{"formula": "tetragonal MnGeS₃", "sg": "#122", "xc": "r²SCAN+rVV10", "calculated E_gap [eV]": 2.1}
{"formula": "rhombohedral BiNi₂AlO₆", "sg": "#146", "xc": "r²SCAN+U+rVV10", "calculated minimum direct band gap [eV]": 1.01}
{"formula": "monoclinic SrGdMnFeO₆", "sg": "#4", "xc": "r²SCAN+U", "G-modulus [GPa]": 97, "Young's modulus [GPa]": 246}
{"formula": "rhombohedral Ni₃Pd₂", "sg": "#166", "case": "double counting: fixed, bands: pbesol, kelvin: 600", "xc": "PBEsol+DMFT at 600 K with a fixed double counting, paramagnetic", "band gap of the paramagnetic state from DMFT [eV]": 0.0, "DMFT mass enhancement": 2.33, "DMFT electronic specific heat coefficient per formula unit [mJ/(mol K²)]": 100.2, "maximum persistent local magnetic moment along one axis in the paramagnetic state (DMFT) [μB]": 0.55, "largest DMFT instantaneous on-site magnetic moment (z component) [μB]": 1.07}
{"formula": "hexagonal YMn₃Au₂", "sg": "#191", "xc": "r²SCAN", "K0 [GPa]": 95}
{"formula": "rhombohedral LaCr₃", "sg": "#166", "xc": "r²SCAN", "volume [Å³ per atom]": 21}
{"formula": "gamma-SeO₂", "sg": "#26", "case": "(0 1 0)-oriented surface", "xc": "r²SCAN+rVV10", "surface energy per unit area [J/m²]": 0.6}
{"formula": "La12Fe6Sb", "sg": "Im-3", "xc": "r²SCAN", "K0 [GPa]": 36}
{"formula": "rhombohedral HgNi₃XeO₈", "sg": "#166", "xc": "r²SCAN+U", "G-modulus [GPa]": 23, "Young's modulus [GPa]": 63}
{"formula": "tetragonal ScOsO₄", "sg": "#109", "xc": "r²SCAN", "crystal density [g/cm^3]": 7.25, "E_compound − E_competing phases [meV per atom]": -8, "cohesive energy per atom [eV per atom]": 6.17}
{"formula": "tetragonal MoFe₃Al₆Si₂", "sg": "#129", "case": "(0 0 1)-oriented surface", "xc": "r²SCAN", "surface energy per unit area [J/m²]": 1.7}
{"formula": "Mn2Ir", "sg": "I4/mmm", "xc": "r²SCAN", "G-modulus [GPa]": 100, "Young's modulus [GPa]": 240}
{"formula": "cubic TlCuF₆", "sg": "#225", "case": "transition: Néel", "xc": "HSE06 fit to orders, Monte Carlo", "Néel temperature TN from a fit to HSE06 energies of magnetic orderings [K]": 35}
{"formula": "hexagonal ScMgAg", "sg": "#189", "xc": "r²SCAN", "crystal density [g/cm^3]": 4.73, "cohesive energy per atom [eV per atom]": 3.05, "N(EF) [per eV per atom]": 0.835}
{"formula": "BaTh2P2Se2", "sg": "I-4", "xc": "HSE06 with spin-orbit coupling", "ΔEg (smallest vertical gap minus band gap, HSE06 with SOC) [eV]": 0.00, "HSE06 energy gap without minus with spin-orbit interaction [eV]": 0.12}
{"formula": "orthorhombic SrCr₃Ga₅", "sg": "#38", "xc": "r²SCAN", "crystal density [g/cm^3]": 5.93, "cohesive energy per atom [eV per atom]": 3.10, "N(EF) [per eV per atom]": 0.555}
{"formula": "trigonal Fe₂Ru₃Ga", "sg": "#164", "xc": "r²SCAN", "enthalpy of formation [eV per atom]": -0.1}
{"formula": "trigonal ScGa₂CrSe₆", "sg": "#156", "xc": "r²SCAN+rVV10", "crystal density [g/cm^3]": 5.04, "E_compound − E_competing phases [meV per atom]": 25, "cohesive energy per atom [eV per atom]": 4.06}
{"formula": "tetragonal ScCr₂Zn", "sg": "#129", "xc": "r²SCAN", "crystal density [g/cm^3]": 5.66, "E_compound − E_competing phases [meV per atom]": 64, "cohesive energy per atom [eV per atom]": 3.26, "N(EF) [per eV per atom]": 0.35}
{"formula": "BaMn2N2", "sg": "C2/c", "xc": "HSE", "calculated minimum direct band gap [eV]": 1.81}
{"formula": "Zr2GeO6", "sg": "C2/c", "xc": "r²SCAN", "magnetic moment per atom [μ_B/atom]": 0.0}
{"formula": "cubic Mn₇Ir", "sg": "#225", "xc": "r²SCAN", "K0 [GPa]": 118}
{"formula": "tetragonal NiAg₃", "sg": "#129", "xc": "r²SCAN", "remark": "the magnetic order is undecided", "magnetic moment per atom [μ_B/atom]": 0.2}
{"formula": "hexagonal Mg₂V₃O₈", "sg": "#186", "case": "(10-10)-oriented surface", "xc": "r²SCAN", "surface energy per unit area [J/m²]": 1.2}
{"formula": "orthorhombic KTcO(AsO₄)", "sg": "#33", "xc": "HSE", "calculated minimum direct band gap [eV]": 2.59}
{"formula": "tetragonal MnCo₃", "sg": "#123", "xc": "r²SCAN", "maximum atomic magnetic moment μ_max [μB]": 3.36, "spontaneous magnetization [T]": 2.29, "absolute value of the spin polarization at EF [%]": 34, "FM stabilisation energy against the most favourable competing order [meV per magnetic atom]": 205, "measured": "Co0.75Mn0.25 (alloy, Fm-3m): ordered moment 0.6 μB (for Co, average moment), saturation moment per atom 0.5 μB (magnetisation)"}
{"formula": "Sr3Lu2Fe2Nb2As2N6S", "sg": "Immm", "xc": "r²SCAN", "volume [Å³ per atom]": 18}
{"formula": "orthorhombic CoO", "sg": "#20", "xc": "r²SCAN+U", "spontaneous magnetization [T]": 0.00, "FM stabilisation energy against the most favourable competing order [meV per magnetic atom]": -53.8}
{"formula": "monoclinic AuAlWO₆", "sg": "#13", "xc": "r²SCAN", "volume [Å³ per atom]": 13}
{"formula": "tetragonal Mn₄Co₈Ge₃P", "sg": "#139", "xc": "r²SCAN", "crystal density [g/cm^3]": 8.62, "E_compound − E_competing phases [meV per atom]": 22, "cohesive energy per atom [eV per atom]": 4.41, "N(EF) [per eV per atom]": 0.25}
{"formula": "monoclinic MnScTiO₅", "sg": "#14", "xc": "r²SCAN+U", "calculated minimum direct band gap [eV]": 1.71}
{"formula": "YSn2TaN4", "sg": "Pbca", "xc": "r²SCAN+rVV10", "enthalpy of formation [eV per atom]": -0.9}